| compound | space group | system | theory | remark | result | experimental value |
|---|---|---|---|---|---|---|
| gold antimonide Au3Sb2 | Pbam | - | HSE06 | doubtful | DOS within ~0.2 eV of E_F 0.317 states/eV per atom | - |
| (100) H2MnOCl2 surface | Pnma | 8.9 Å slab | HSE06 | - | γ_surf 0.2 J m⁻² | - |
| Ba2CaWO6 | Fm-3m | - | HSE06 | - | computed band gap E_g 4.3 eV | Ba2CaWO6 (I4/m): band gap 3.6 eV (powder, diffuse reflectance) |
| YRuPO | P4/nmm | neutral Ru-on-Y antisite, 32-atom cell, from the pure elements | r²SCAN | - | formation energy E_f 9.4 eV | - |
| Y4AsSe3 | Cmmm | S(Se) center (site 1 of 2), sublattice concentration 1/12 | HSE06 | - | DOS within ~0.4 eV of E_F 0.356 states/eV per atom | - |
| marcasite-type RuN2 | - | Li(Ru) center, sublattice concentration 1/8 | PBEsol | - | unit cell dimension a 4.012 Å; cell length b 4.863 Å; length of lattice vector c 2.741 Å; mean distance between the dopant and its 6 nearest neighbours 2.183 Å; volume change per atom 1.381 % | - |
| Ta-Rh-Ni compound TaRhNi4 | F-43m | - | optB88-vdW | - | formation energy per atom -0.3 eV/atom | - |
| orthorhombic CsPbCl3 | Pnma | Al(Pb) center, dopant: Al, 25% | PBEsol | doubtful | M_tot per cell 0.333 μ_B; largest local magnetic moment (spin contribution) 0.064 μ_B | - |
| barium magnesium platinum germanide BaMgPtGe2 | I-4m2 | (100) face, 4.4 Å slab | PBEsol | doubtful | DOS within ~0.2 eV of E_F 0.520 states/eV per atom | - |
| NaZr2AsTe2 | R-3m | Hf(Zr) center, sublattice concentration 1/8 | PET-OMAD-S (machine-learned potential) | - | energy of substitution 0.3 eV | - |
| Rb2Tl4TaNbSe8 | P-42m | - | SCAN | doubtful: it includes the strain energy of another functional's geometry | alloy formation enthalpy from the I-42m parent compounds RbTl2NbSe4 and RbTl2TaSe4 0.034 meV/atom | - |
| InAl2NAs2 | Cm | (010) surface, 5.6 Å film | HSE06 | - | computed band gap E_g 1.3 eV | - |
| B5N4As | Imm2 | Si substituting for B (next to 4 N), 1 in 25 | HSE06 | doubtful: the cell isn't fully relaxed | DOS within ~0.4 eV of E_F 0.038 states/eV per atom | - |
| Fe-Co compound Fe7Co | P-6m2 | - | r²SCAN | - | stiffness matrix element C33 650.2 GPa; stiffness matrix element C44 167.8 GPa; Poisson's ratio (Hill) 0.251; longitudinal sound speed in the polycrystalline material 7.783 km s⁻¹; transverse wave speed c_T in a polycrystalline solid 4.485 km s⁻¹; θ_D from elastic constants 691.2 K | - |
| Fe-Pt compound Fe8Pt | I4/mmm | (100) face, 8.6 Å slab | PET-OMat-S (machine-learned potential) | - | γ_surf 2.4 J m⁻² | - |
| scandium indium nitride Sc2InN3 | P4/nmm | (100) face, 8.0 Å slab | r²SCAN | - | mean NN distance 2.174 Å; film thickness measured between the outermost atomic centers 6.473 Å; minimum distance between any two atoms 2.097 Å | - |